layered perovskite rubidium tetrafluoromanganate(II), under biaxial strain of -0.75% in the (001) plane by LDA → calculated bandgap 2.01 eV
GeSb₂SeTe₃, isolated sheet by PBEsol → a 4.130 angstrom, average nearest-neighbour interatomic distance 2.913 angstrom, z_max − z_min of the atomic positions 10.63 angstrom, distance from tellurium to the closest atom in its first coordination shell 2.781 angstrom, maximum first-shell Te–neighbour separation r_max 3.174 angstrom
ordered LaCl₁.₅Br₁.₅ (space group Pm, No. 6) by PBEsol → formation energy -2.35 eV per atom
NiMnSb (space group I4̄m2, No. 119), with the lattice vectors of AuMnSb by PBEsol → magnetic moment 0.00 μ_B/atom [observed: unstrained NiMnSb (half-Heusler, MgAgAs-type C1b, F-43m): saturation moment per atom 1.317 μB (single crystal, 2 K, SQUID-VSM magnetometry)]
lithium niobite (LiNbO₂), ε_[0001] = -1.2%, uniaxial by PBE → me* 1.69 m_0
HfSnSi₂O₈ (space group I4̄m2, No. 119) by PBE → a 6.608 angstrom, unit-cell parameter c 6.055 angstrom, theoretical density 6.046 g/cm³, average nearest-neighbour interatomic distance 1.724 angstrom, distance from silicon to the closest atom in its first coordination shell 1.642 angstrom, maximum first-shell Si–neighbour separation r_max 1.645 angstrom
chalcopyrite ZnGeAs2 (space group I-42d), +0.5% uniaxial strain along [001] by PBE+D3(BJ) → E(ε) − E(0) 0.104 meV per atom, longitudinal stress in uniaxial tension (+) or compression (−) 0.349 GPa
ordered Ge₁.₅Si₁.₅N₄ (space group P6̄, No. 174), under biaxial strain of -0.8% in the (0001) plane by PBEsol → mean atomic volume 11.2 Å^3/atom
MgGeO2 (space group C2/m), at 20 GPa by rev-vdW-DF2 → a 4.142 angstrom, lattice parameter b 4.075 angstrom, unit-cell parameter c 9.684 angstrom, theoretical density 5.254 g/cm³, average nearest-neighbour interatomic distance 1.990 angstrom, distance from magnesium to the closest atom in its first coordination shell 2.038 angstrom
AlSbFe₂O₆ (space group R3, No. 146) by PBEsol → largest local magnetic moment (spin contribution) 3.590 Bohr magnetons
AlB2-type TaB2 (space group P6/mmm) by PW91 (remark: without LO-TO splitting) → maximum zone-center phonon frequency (no LO-TO splitting) 813 cm^-1
HfZrSn2S8 (space group Pm), -1% biaxial strain in the (001) plane by r2SCAN+D3(BJ) → me* 0.72 m_0
TiSnSe₄, isolated sheet, isotropic in-plane strain of -1% by rSCAN → calculated bandgap 0.00 eV
ordered SbOBr₀.₅I₀.₅ (space group P4mm, No. 99) by PBE+D3 → c33 34.09 GPa, c44 2.78 GPa, Poisson's ratio νH in the Hill approximation 0.340
CdSiS₂ (space group P6̄m2, No. 187) by rev-vdW-DF2 (remark: doubtful) → density of electronic states g(E) within roughly 0.2 eV on either side of the Fermi level 0.049 states/eV per atom
Co₂CuIn (space group P3m1, No. 156) by PET-OMat-S (machine-learned potential) → formation energy 0.38 eV per atom